Calculated properties

ZnFe₂O₄ (zinc iron oxide) (space group R3̄)
functional: r²SCAN+U
bulk modulus K: 124 GPa
experiment: ZnFe2O4 (Fd-3m): bulk modulus = 174 GPa (powder, synchrotron X-ray diffraction in He or Ne)

InTaSe₃ (indium tantalum selenide) (space group Pnma)
functional: r2SCAN
V/N: 27 Å³ per atom

Zn₃Be₄O₇ (zinc beryllium oxide) (space group Cmc2₁)
functional: r2SCAN
D_calc: 4.69 g/cm^3
decomposition energy (negative if stable): 50 meV/atom
cohesive energy: 5.17 eV/atom

Sc4Ta2C5 (space group C2/m)
functional: r2SCAN
computed band gap: 0.0 eV

LuY₃Cu₄Mg₁₂S₂₀ (space group Pmm2)
functional: r2SCAN
ΔEf: -1.6 eV/atom

Ag₂CdGeSe₄ (space group Pc), neutral Ge monovacancy (VGe)
functional: r²SCAN+rVV10
vacancy-induced change in total magnetic moment: 0.00 Bohr magnetons

Si₂(CN₂)N₂ (space group Aea2), (110) facet
functional: r2SCAN
remark: perhaps lowered by a distortion
surface energy γ: 1.5 J/m^2

PdAu3Re4N8 (space group P63/mmc)
functional: PBEsol
ΔEf: -0.1 eV/atom

AcCdSbSe (space group Pmmn), (110) facet
functional: r²SCAN+rVV10
surface energy γ: 0.7 J/m^2

HfZrCN (space group P4/mmm)
functional: r2SCAN
V/N: 12 Å³ per atom

NiBe₁₆Si₁₆As₃₂ (space group P2)
functional: r2SCAN
V/N: 19 Å³ per atom

MgCr2Pd5Pt4 (space group P4/mmm)
functional: r2SCAN
ΔEf: -0.3 eV/atom